Simulation summary

Crystal & Space group & System & Theory & Calculated electronic band gap [eV] & experimental value \\
\hline
CdSiCS & P3m1 & -1.5% uniaxial strain along [0001], other dimensions held & GW (G₀W₀@PBEsol) & 1.62 & - \\
barium sulphide & P6_3/mmc & +2.4% strain along [1-100], no Poisson relaxation & PBE+D3 & 2.32 & unstrained BaS (Fm-3m): band gap = 3.81 eV (an indirect gap, at an unstated temperature) \\
ordered WS1.25Se0.75 & Pm & Pm ordering, 18% unlike pairs & r²SCAN0 & 2.15 & - \\
stannous bromide & Pnma & same cell size and shape as SnCl2 & PBE0@PBE & 3.85 & - \\
NaTaSO2 & P4/mmm & ε_biax = +2% in the (110) plane, all other strains zero & GW (G₀W₀@PBE) & 2.33 & - \\
TaWC2 & R-3m & +0.8% [1-100] uniaxial strain & DFT (PBE) & 0.00 & - \\
PbTi2SiO8 & P3m1 & at 3 GPa & PBEsol0 & 4.32 & - \\
wurtzite aluminum nitride & - & ε_biax = +3.6% in the (0001) plane, all other strains zero & PBE+D4 & 3.48 & unstrained AlN (adamantine, P63mc): band gap = 6.2 eV (300 K) \\
trigonal Te & P3121 & -3% biaxial strain in the (0001) plane & DFT-LDA & 0.00 & unstrained Te (P3121): band gap = 0.33 eV \\
Sr2AgO6I & Fm-3m & - & LDA (VWN) & 0.00 & - \\
ordered Hg0.25Cd0.75S0.5Se0.5 & P3m1 & under biaxial strain of +2% in the (0001) plane & HSE06@PBE & 1.11 & - \\
demicheleite-(Cl) (bismuth sulfide chloride) & Pnma & +4.5% [001] uniaxial strain & DFT-LDA & 1.69 & unstrained BiSCl (Pnma): band gap = 1.89 eV (experimental value quoted from Springer Materials) \\
HfGeSi4N8 & R3m & under biaxial strain of -3% in the (10-10) plane & PBE0@PBE & 3.39 & - \\
RhCo7 & C2/m & +1% [001] uniaxial strain & DFT (PBEsol) & 0.00 & - \\
ordered Si0.5Ge0.5 & Pm & - & HSE06 hybrid DFT & 1.13 & Si0.5Ge0.5 (alloy, amorphous): optical gap = 1.43 eV (film, hydrogenated a-Si,Ge:H, about 50 at.% Ge, magnetron sputtered, Tauc plot) \\
Mg10ZnPb & P-62m & +1.5% biaxial strain in the (0001) plane & DFT (PBEsol) & 0.00 & - \\